Simulation summary

GaSe (space group P63/mmc), started as NiAs type by PBE+D3(BJ) -> volume 20.6 Å³/atom; vs lab value: GaSe (P-6m2): volume 24.14 Å³/atom (diffraction)